Within r²SCAN+rVV10, Li2AgP (P63/mmc) is found to have a volume of 16.6 Å³ per atom.
Within r²SCAN+D3, Zr2CuH2 (I4/mmm) is found to have a volume of 12.3 Å³ per atom.
Os3Al2Ge3 (P-4n2) was studied in r2SCAN meta-GGA, where its volume equals 14.9 Å³ per atom.
Within r2SCAN meta-GGA, K2RuNbO6 (Fm-3m) is found to have a volume of 12.2 Å³ per atom.
FrAlHBr3 (P212121) was studied in HSE06+D3, where its volume equals 31.5 Å³ per atom.
Within r2SCAN meta-GGA, MnInCrS4 (Imma) is found to have a volume of 20.2 Å³ per atom.
Within DFT (PBE), AgO (argentic oxide) (I41/amd) is found to have a volume of 13.3 Å³ per atom. Experiment gives AgO (C2/c) a volume of 13.33 Å³/atom (diffraction).
Within r2SCAN meta-GGA, SiO2 (silicon(IV) oxide) (R-3) is found to have a volume of 17.9 Å³ per atom. In the lab, SiO2 (P3221) shows a volume of 12.55 Å³/atom (diffraction).
Ta4C2N (I4/mmm) was studied in r2SCAN meta-GGA, where its volume equals 12.2 Å³ per atom.
LiBeN (P21/c) was studied in r2SCAN meta-GGA, where its volume equals 8.2 Å³ per atom. Experimentally, it has a volume of 8.58 Å³/atom (diffraction).
EuO (europous oxide) (P63/mmc) was studied in r²SCAN+rVV10, where its volume equals 16.1 Å³ per atom. Experimentally, EuO (Fm-3m) has a volume of 17.01 Å³/atom (diffraction).
Within r²SCANh, Ba2LaTaO6 (C2/m) is found to have a volume of 16.1 Å³ per atom.